Calculated properties

Fe₅Co (Amm2) ([100] axis strained uniaxially by +2.4%) was studied in GGA-PBEsol (remark: doubtful), where its a-axis lattice constant equals 3.958 Å, its lattice constant b equals 2.411 Å, its cell length c equals 12.66 Å, its ρ equals 9.294 g/cm3, its mean nearest-neighbour distance equals 2.411 Å and its minimum first-shell distance around Co equals 2.411 Å. Bi₂In₈AsP₃ (Pm) was studied in r²SCAN, where its average DOS within approximately ±0.4 eV of the Fermi level equals 0.338 states/eV per atom. CdCr2VO6 (R3) (+3% uniaxial strain along [11-20], other dimensions held) was studied in r²SCAN, where its maximum spin magnetic moment on a single atom equals 2.603 Bohr magnetons and its uniaxial tensile stress (negative in compression) equals 8.012 GPa. Within r²SCAN, NbKO₃ (Amm2) (5 GPa) is found to have an effective mass of electrons of 0.48 m₀. Experimentally, BiO2 (C2/c) has an optical gap of 2.0 eV (at an unstated temperature). Within evGW0@r2SCAN, BiO₂ (C2/c) is found to have a calculated smallest valence-to-conduction band gap at the same k-point of 2.588 eV. Within HISS, Y3Tl (Pm-3m) is found to have a softest optical mode frequency at q = 0 (negative if unstable) of 78.86 cm^-1. Within OFR2, ZnHgPbTe₃ (I4mm) (3 GPa) is found to have an average DOS within approximately ±0.2 eV of the Fermi level of 0.464 states/eV per atom. Within r²SCAN, GaAlLi₂K₄P₄ (I222) ((001) in-plane biaxial strain of +0.75%) is found to have a harmonic mean of the directional hole effective masses of 1.894 m₀, a ΔE vs. the undeformed cell of 0.469 meV/atom and an average in-plane stress (tensile positive) of 0.489 GPa. D022 NbPd3 (I4/mmm) (+2.4% biaxial strain in the (001) plane) was studied in SCAN, where its calculated VBM–CBM gap equals 0.00 eV. B2 MnNi (+1% biaxial strain parallel to (001), zero out-of-plane strain) was studied in r²SCAN, where its net magnetization equals 2.43 μ_B/atom. Within r²SCAN, Sc₅Sb₄Se (I4/m) is found to have a volume of 24.4 Å³ per atom. ZrTiPd2Si4 (Pm) (-0.75% biaxial strain in the (001) plane) was studied in PET-OMat-S (machine-learned potential), where its volume equals 15.6 Å³ per atom.